DFT results

When a (012)-oriented orthorhombic MnFe surface (Pmma, orthorhombic) is calculated with DFT (r2SCAN) (remark: perhaps lowered by a distortion), the surface energy σ is 1.75 J m-2.
We ran DFT (r2SCAN) on cubic PtAu7 (Fm-3m, cubic) and found that its volume is 17.2 A^3/atom.
We ran DFT (r2SCAN) on triclinic Ca3MgCdO5 (P1, triclinic) and found that its bulk modulus B is 128 GPa.
When tetragonal ordered Ta0.8Nb0.2Re (I4/mmm, tetragonal) is calculated with DFT (r2SCAN), the total magnetic moment per atom is 0.00 μB per atom.
We ran DFT (r2SCAN) on a (011)-oriented monoclinic Ba2Sr2Hf3Nb4O15 surface (P2_1/c, monoclinic) and found that its surface energy σ is 1.32 J m-2.
We ran r2SCAN+rVV10 on rhombohedral Ba3GeO (R-3, rhombohedral) and found that its calculated density is 4.98 g/cm³, its cohesion energy is 4.03 eV/atom and its density of states at the Fermi level is 0.188 per eV per atom.
When La3V2O7 (C2/m) is calculated with DFT (r2SCAN), the total magnetic moment per atom is 0.00 μB per atom.
When a (131)-oriented orthorhombic CaLaGe3 surface (Cmcm, orthorhombic) is calculated with DFT (PBEsol), the surface energy σ is 0.74 J m-2.
We ran r2SCAN+rVV10 on monoclinic Ba11Bi4Te5 (Cc, monoclinic) and found that its volume is 43.0 A^3/atom.
When Al8Cr3Te16 (P-3m1) is calculated with r2SCAN+rVV10, the formation enthalpy is -0.48 eV/atom.
We ran the study of doping limits (r2SCAN, against HSE06's band edges) on trigonal ordered K0.25Na0.75BeSb (P-3m1, trigonal) and found that its p-type doping limit relative to the valence band maximum is -0.63 eV and its n-type Fermi-level pinning position below the conduction band edge is 0.10 eV.
When orthorhombic K2NaInSb2 (Ibam, orthorhombic) is calculated with hybrid DFT (HSE06), the calculated VBM–CBM gap is 1.15 eV.
When monoclinic B2S3 (Cm, monoclinic) is calculated with vdW-DF3-opt2, the volume is 17.5 A^3/atom. Experimentally, B2S3 (P21/c) has a volume of 20.04 Å³/atom (diffraction).
When monoclinic ordered Sr0.25Ca0.75Lu2O4 (Pm, monoclinic) is calculated with DFT (r2SCAN), the formation enthalpy is -3.64 eV/atom.
We ran DFT (r2SCAN) on a (-111)-oriented triclinic MgTiGe3O9 surface (P-1, triclinic) and found that its surface energy σ is 1.25 J m-2.
When rhombohedral SrHgO2 (R-3m, rhombohedral) is calculated with hybrid DFT (HSE06), the calculated Eg (direct) is 4.26 eV, the calculated energy gap including spin-orbit interaction is 3.98 eV, the calculated density is 6.52 g/cm³ and the decomposition energy (negative if stable) is -193 meV/atom.
When rhombohedral K4Ti9Sb6Te6 (R-3m, rhombohedral) is calculated with r2SCAN+rVV10, the volume is 27.0 A^3/atom.
When rhombohedral BaCu3 (R-3m, rhombohedral) is calculated with DFT (r2SCAN), the decomposition energy (negative if stable) is -5 meV/atom and the density of states at the Fermi level is 0.41 per eV per atom.
When a (113)-oriented orthorhombic Ca2NiSi3 surface (Fddd, orthorhombic) (spin polarisation off) is calculated with DFT (r2SCAN), the surface energy σ is 1.16 J m-2.
We ran DFT (r2SCAN) on Tl3Ta24S16 (P-1) and found that its calculated VBM–CBM gap is 0.00 eV.
When monoclinic Ba3PtZrSe3S3 (Cc, monoclinic) is calculated with hybrid DFT (HSE06), the calculated VBM–CBM gap is 2.30 eV.
When the (101) surface of Li2UMo2O10 (P-1) is calculated with DFT (r2SCAN), the surface energy σ is 0.35 J m-2.
When eta′-Cu6Sn5 is calculated with r2SCAN+rVV10, the formation enthalpy is -0.01 eV/atom. Experiment gives Cu6Sn5 (C2/c) a formation enthalpy of -77.4 kJ/mol, or -0.07293 eV/atom (η', 298 K).
When rhombohedral LaBiMgGeO6 (R3, rhombohedral) is calculated with r2SCAN+U, the modulus of rigidity (G) is 82 GPa and the modulus of elasticity is 207 GPa.